Computed values

Within AM05, Fe2P-type Pt2Ge (P-62m) is found to have a lattice parameter along the a axis of 6.744 Å and a lattice constant c of 3.452 Å. Experimentally, it has a = 6.68, c = 3.53 Å (Fe2P type).
Ta5Ge3 (I4/mcm, No. 140) was studied in optB88-vdW, where its formation energy from the elements equals -0.32 eV/atom.
Ba2YCu4O8 (Cmmm) was studied in HSEsol, where its calculated E_gap equals 0.91 eV.
Within PBE+D3, kyawthuite (BiSbO4) (C2/c, No. 15) is found to have a calculated E_gap of 2.69 eV.
3R-CuAlO2 was studied in HSE06+D3, where its calculated E_gap equals 3.59 eV.
Within BEEF-vdW, Pd3Pb (Pm-3m) is found to have a formation energy from the elements of -0.29 eV/atom. Experiment gives Pd3Pb (Pm-3m) a formation enthalpy of -118.4 kJ/mol, or -0.3068 eV/atom (high-temperature direct synthesis calorimetry).
Within PBE0, Na2Ga2GeS6 (Fdd2, No. 43) (based on the r2SCAN crystal structure) is found to have a calculated E_gap of 4.56 eV. Experimentally, it has a band gap of 3.1 eV (orthorhombic).
EuCd2P2 (P-3m1, No. 164) was studied in r2SCAN, where its cell volume per atom equals 23.1 A^3/atom.
LiEuPSe4 (Ama2, No. 40) was studied in revPBE+D3, where its formation energy from the elements equals -0.91 eV/atom.
Within MS2, RbTiO(PO4) (Pna21) is found to have a lattice parameter along the a axis of 12.971 Å, a unit-cell parameter b of 6.513 Å and a lattice constant c of 10.547 Å. In the lab, it shows a = 12.963, b = 6.503, c = 10.562 Å (293 K, diffraction, on the paper's own axes).
L21 Ni2TiGa was studied in optB86b-vdW, where its cell volume per atom equals 12.5 A^3/atom. In the lab, it shows a volume of 12.71 Å³/atom (diffraction).
alpha-WCl6 was studied in r2SCAN+D3, where its formation energy from the elements equals -1.11 eV/atom. When it is measured, the formation enthalpy is -602.5 kJ/mol (298 K).
WB4 (P6_3/mmc, No. 194) was studied in vdW-DF3-opt2, where its lattice parameter along the a axis equals 2.947 Å and its lattice constant c equals 10.985 Å.
Within rev-vdW-DF2, δ-CsPbI3 is found to have a lattice parameter along the a axis of 10.449 Å, a unit-cell parameter b of 4.805 Å and a lattice constant c of 17.766 Å. When CsPbI3 (Pnma) is measured, a = 8.864, b = 12.484, c = 8.578 Å (295 K, diffraction, on the paper's own axes).
orthorhombic PtSi was studied in r2SCAN0, where its lattice parameter along the a axis equals 5.600 Å, its unit-cell parameter b equals 3.555 Å and its lattice constant c equals 5.932 Å. As measured, it has a = 5.595, b = 3.603, c = 5.932 Å (diffraction, on the paper's own axes).
Within PBE0, MgZn2-type ScFe2 is found to have a cell volume per atom of 15.6 A^3/atom. In the lab, ScFe2 (Fd-3m) shows a volume of 14.53 Å³/atom (diffraction).
Within PBE+U, orthoferrite YbFeO3 is found to have a lattice parameter along the a axis of 5.619 Å, a unit-cell parameter b of 7.633 Å and a lattice constant c of 5.311 Å. As measured, it has a = 5.557, b = 7.57, c = 5.233 Å (diffraction, on the paper's own axes).
Zr3Al (Pm-3m) was studied in PBE, where its formation energy from the elements equals -0.30 eV/atom.
yttrium iron garnet (Y3Fe5O12) was studied in HSE06+D3, where its ε_inf equals 4.62. Experimentally, it has an electronic permittivity of 4.84 (garnet).
Heusler Fe2VSn was studied in r2SCANh, where its cell volume per atom equals 14.0 A^3/atom. In the lab, it shows a volume of 13.23 Å³/atom (diffraction).
Within r2SCANh, MoOCl2 (C2/m, No. 12) is found to have a lattice parameter along the a axis of 13.495 Å, a unit-cell parameter b of 3.762 Å, a lattice constant c of 6.593 Å and a β of 105.12 degrees. Experiment gives MoOCl2 (C2/m) a = 12.721, b = 3.755, c = 6.524 Å (monoclinic NbOCl2-type layered, on the paper's own axes).
Within optB86b-vdW, CsCl-type RuGa is found to have a site-resolved spin magnetic moment of Ru of 0.00 μ_B.
C14 YOs2 was studied in BEEF-vdW, where its formation energy from the elements equals -0.30 eV/atom. In experiments on it, the formation enthalpy is -74.4 kJ/mol (powder, direct synthesis calorimetry at 1473 K).
Rh2VSn (I4/mmm, No. 139) was studied in vdW-DF3-opt2, where its magnetization M equals 0.30 μB/atom.